First-principles data

CrNb2Rh (No. 123)
functional: DFT (r2SCAN)
calculated band gap: 0.0 eV

GeMnMoTa (No. 216)
functional: PET-OMat-S (machine-learned potential)
bulk modulus B0: 179 GPa

ordered Na0.5Li0.5CaCl3 (No. 146), 1/1 superlattice
functional: DFT (r2SCAN)
volume per atom: 25 Å^3/atom

AlMgPt (No. 194)
functional: DFT (r2SCAN)
mass density: 8.567 g/cm^3
average nearest-neighbor distance: 2.643 Å
a: 4.394 Å
unit-cell edge length c: 5.712 Å
average nearest-neighbor distance around Al (CN = 3): 2.537 Å

AsHInRb (No. 186)
functional: hybrid DFT (HSE06)
mass density: 4.311 g/cm^3
average nearest-neighbor distance: 2.286 Å
a: 4.346 Å
unit-cell edge length c: 13.01 Å
average In nearest-neighbor distance: 1.828 Å

NbPd (P4/nmm)
functional: hybrid DFT (HSE06)
calculated band gap: 0.0 eV

FeRuPt (I4mm)
functional: DFT-PBEsol
remark: not the ground state
mass density: 14.95 g/cm^3
average nearest-neighbor distance: 2.544 Å
a: 2.665 Å
unit-cell edge length c: 11.02 Å
average nearest-neighbor distance around Ru (CN = 12): 2.640 Å

Fe2In (P-3m1)
functional: DFT-PBEsol
formation energy: 0.2 eV/atom

BrClI2Ti (No. 65), 1/1 superlattice
functional: DFT (r2SCAN)
remark: doubtful: it includes the strain energy of another functional's geometry
formation energy: -1.3 eV/atom

ordered V2In0.5Ga0.5C (No. 187), 1/1 superlattice
functional: MACE-MPA-0 (machine-learned potential)
Hill-averaged shear modulus GH: 86.12 GPa
Young's modulus E in the Hill approximation: 221.2 GPa
highest Γ-point phonon frequency of the simulation cell: 547.0 cm⁻¹
Poisson's ratio (Hill): 0.284
longitudinal wave speed cL in a polycrystal: 6.501 km s⁻¹
transverse acoustic velocity vT in polycrystalline form: 3.570 km s⁻¹

ordered ZnS0.5Se0.25Te0.25 (No. 115)
functional: GLLB-SC
electron effective mass: 0.15 m₀

AgZr4 (No. 139)
functional: DFT-PBEsol
average DOS within approximately ±0.4 eV of the Fermi level: 0.957 states/eV per atom

Ta2Pd5Ir5 (P2/m), 1 + 1 superlattice
functional: PET-OMAD-S (machine-learned potential)
volume per atom: 15 Å^3/atom

CHfSiZr (No. 6)
functional: SevenNet-l3i5 (machine-learned potential)
ΘD (elastic): 429.1 K

YNi2B2C (I4/mmm)
functional: r2SCAN+rVV10
average DOS within approximately ±0.4 eV of the Fermi level: 0.413 states/eV per atom

ordered In0.5Ga0.5P (No. 65), 3/3 superlattice
functional: DFT-PBEsol
remark: doubtful
electron effective mass: 0.11 m₀
measured: In0.5Ga0.5P (alloy, F-43m): electron mass = 0.092 m_e (film, optically detected cyclotron resonance)

AuB4Mg (No. 191), 1/1 superlattice
functional: WC
formation energy: 0.3 eV/atom

AlMo2Nb (No. 123)
functional: DFT (r2SCAN)
mass density: 8.115 g/cm^3
average nearest-neighbor distance: 2.753 Å
a: 4.339 Å
unit-cell edge length c: 3.389 Å
average nearest-neighbor distance around Mo (CN = 14): 2.934 Å

AlAu (No. 11)
functional: MACE-MPA-0 (machine-learned potential)
remark: doubtful
formation energy: -0.4 eV/atom
measured: AlAu (β): formation enthalpy = -77.4 kJ/mol

GdLuTi4Ir4 (P4/nmm), 2 + 2 superlattice
functional: hybrid DFT (HSE06)
calculated band gap: 0.0 eV

ordered YSi0.5Ge0.5 (No. 12), 4/4 superlattice
functional: DFT (r2SCAN)
calculated band gap: 0.0 eV

Co2MgNi2Zr (No. 44), 1/1 superlattice
functional: PBEsol+DMFT
maximum PM-phase persistent d-shell moment: 0.374 Bohr magnetons
largest instantaneous d-shell magnetic moment: 1.453 Bohr magnetons
quasiparticle mass enhancement: 1.579

BaSrIr2 (Pmc21)
functional: mBEEF
calculated band gap: 0.0 eV

Pb3Se2SnTe2 (No. 8)
functional: PBE0
calculated band gap: 1.5 eV

CoMoTi2 (No. 123)
functional: MVS
average DOS within approximately ±0.4 eV of the Fermi level: 0.795 states/eV per atom
spin polarisation in the vicinity of the Fermi level: 1.77 %
highest spin moment of any atom: 1.091 Bohr magnetons

HfWSi (Pnma)
functional: r2SCAN+rVV10
average DOS within approximately ±0.4 eV of the Fermi level: 0.369 states/eV per atom

ordered Sc0.5Al0.5N (No. 26)
functional: DFT (r2SCAN)
remark: doubtful: it relaxed to a cell whose proportions differ from the given one's by over 8%
strong-absorption edge at α = 10 × 10⁴ cm⁻¹: 4.203 eV
reflectance R at λ = 589 nm: 17.52 %
refractive index n (λ = 589 nm): 2.440
extinction coefficient at 589 nm: 0.000
refractive index n (λ = 193 nm): 2.334
extinction coefficient at 193 nm: 1.792

zinc metasilicate (No. 161)
functional: LAK
strong-absorption edge at α = 10 × 10⁴ cm⁻¹: 6.313 eV
reflectance R at λ = 589 nm: 9.166 %
refractive index n (λ = 589 nm): 1.868
extinction coefficient at 589 nm: 0.000
refractive index n (λ = 193 nm): 2.162
extinction coefficient at 193 nm: 0.167
measured: ZnSiO3 (amorphous): refractive index = 1.65 (at 589 nm)

magnesium metastannate (No. 63)
functional: hybrid DFT (HSE06)
electron effective mass: 0.28 m₀

Ge2LuMn2Ru2ScSi2 (No. 3), 2/2 superlattice
functional: DFT-PBEsol
magnetic moment per atom: 0.5 Bohr magnetons per atom

Au4Ni (No. 139)
functional: DFT (r2SCAN)
remark: doubtful: it includes the strain energy of another functional's geometry
formation energy: 0.0 eV/atom

AlAu2Sc4Zn (No. 166)
functional: DFT (r2SCAN)
formation energy: -0.6 eV/atom